Calculated properties

Pd2NiF8 (100) surface [C2/m], 13.4 Å thick by r2SCAN (remark: not the ground state) => surface energy 0.94 J/m2
KFeCl4 (potassium tetrachloroferrate(III)) [P21/c] by PBEsol (remark: without LO-TO splitting) => top optical phonon 387 cm-1
TiSn2TaSe8 [P2/m] by rev-vdW-DF2 => energy of formation -0.61 eV/atom
Hf3S4Te2 [P-3m1], neutral vacant Te site, simulation box of 36 atoms by TASK => density of states within about 0.4 eV of the Fermi level 0.165 states/eV per atom
ordered PbS0.75Se0.25 (100) surface [Pmmn], 10.5 Å thick by HSE12 => ionization energy 4.63 eV
K2ThF6 [P-62m], Rb substituting for K, 1 in 12 by B3LYP => computed widest gap near the Fermi level 9.094 eV, computed gap between filled and empty levels 9.094 eV
SrZrPdTe3 (010) surface [P21/m], 8.2 Å thick by r2SCAN => electron affinity 3.74 eV
Ta2W3S9Se [R3m], neutral vacant S site (site 5 of 9), supercell size: 45 atoms, reference: pure elements by optB88-vdW (remark: doubtful: it includes the strain energy of another functional's geometry) => defect formation energy 3.24 eV
BaRh2In, (10-10) film, about 12 Å thick (on the ordered crystal's own axes), with Ir for the outermost Rh by LDA => density of states within about 0.2 eV of the Fermi level 0.802 states/eV per atom
karelianite (vanadium(III) oxide), H-for-O substitution, with 8.33% hydrogen by PBEsol => density of states within about 0.4 eV of the Fermi level 0.590 states/eV per atom, spin polarisation near the Fermi level 5.41 %, net spin moment of the cell 6.814 μB, largest spin moment on one atom 0.948 μB
TiSi2NbC4 [P3m1], neutral vacant Nb site, simulation box of 32 atoms by r2SCAN => mean outward shift of the defect site's first shell of neighbours 0.128 Å, largest shift of a host atom 0.263 Å
Mn2IrPtSn2 [P-4m2] by PET-OMat-S (machine-learned potential) => shear modulus (Hill average) 23.46 GPa, Young's modulus (Hill average) 65.65 GPa, energy of mixing from MnPtSn and MnIrSn in the F-43m structure 4.583 meV/atom, Poisson's ratio (Hill average) 0.399, longitudinal speed of sound in a polycrystal 3.682 km/s, transverse speed of sound in a polycrystal 1.507 km/s
Zr6FeGa2 [P-62m] by LDA => density of states within about 0.4 eV of the Fermi level 1.097 states/eV per atom
Ba6IrPt2 [R-3], Ca-for-Ba substitution, site fraction 1/24 by r²SCAN+SOC (remark: doubtful: it includes the strain energy of another functional's geometry) => substitution energy 0.07 eV
BaSr4Ca [P4/mmm], (110) surface, 13.3 Å film by PBEsol (remark: doubtful: this method may have relaxed the cell to another structure than the given one) => surface energy 0.41 J/m2
Li2TiN2 (11-20) surface [P-3m1], 6.1 Å thick by LDA => computed band gap 1.69 eV
Ti2AlC MAX phase, Mo-for-Ti substitution, site fraction 1/16 by PBEsol => substitution energy 0.57 eV
CsSr2Nb3O10 [P4/mmm], neutral Sr vacancy, 32-atom cell by HSE06 (remark: doubtful: the moment doesn't fit the electron count, so bands are partly filled on this k-mesh) => computed widest gap near the Fermi level 1.995 eV, computed gap between filled and empty levels 0.000 eV, net spin moment of the cell 1.5 μB, largest spin moment on one atom 0.407 μB
ZrCoC [P-62m], neutral vacant C site (9-fold site), supercell size: 27 atoms, reference: pure elements by r2SCAN => defect formation energy 2.09 eV
CuHgSI [Pna21] by PBEsol => volume 25.4 Å³/atom; vs observed: volume = 26.18 Å³/atom (diffraction)
NiCu3 (001) surface [Pmmn], 12.9 Å thick by r2SCAN (remark: doubtful) => density of states within about 0.2 eV of the Fermi level 0.414 states/eV per atom
Na4GaI5 (100) surface [C2/m], 6.6 Å thick by SCAN => electron affinity 2.29 eV
SrCaSn [F-43m], (110) surface, 16.3 Å film by HSEsol => ionization energy 3.50 eV
AlSiCN (11-20) surface [P3m1], 6.2 Å thick by HSE06 => surface energy 2.61 J/m2